First-principles data

Ir3Rh (space group I4/mmm), (100) surface, 5.7 Å film; DFT (PBEsol); D(E) averaged from about 0.2 eV below to about 0.2 eV above E_F 1.310 states/eV per atom
Al2AsSb (space group P3m1), substitutional P on the As site, 1 in 9; PBEsol0; theoretical largest energy gap near the Fermi level 1.758 eV; theoretical occupied-unoccupied gap 1.758 eV
Bi2InSbTe6, substitutional Ti on the Bi site (site 2 of 2) in a sheet, 1 in 4; DFT (PBEsol); electron work function 4.69 eV
SnC (space group P63mc), substitutional vanadium on the Sn site (site 2 of 2), under +0.8% of biaxial strain in the (0001) plane, 25% V; DFT (PBEsol) (remark: doubtful); maximum spin magnetic moment on a single atom 0.994 μB
L21 Co2MnGa; DFT (PBEsol); net spin moment 1.02 μB/atom; vs measured: saturation moment per atom 1.012 μB (L21 full Heusler (Cu2MnAl type), magnetometry)
TiS3 (space group P21/m), two-dimensional structure, 2 layers; PET-OMAD-S+D3(BJ) (machine-learned potential); cleavage energy E_cl 0.70 J/m^2
defect chalcopyrite ZnGa2Te4, neutral missing Ga atom (site 2 of 2), 35-atom cell; DFT (PBE); average outward displacement of the defect's nearest neighbors -0.491 angstrom; largest displacement of a host atom 0.878 angstrom
CoNiAl2(110) (space group P4/mmm), 4.0 Å film; DFT (PBEsol); electron work function 4.80 eV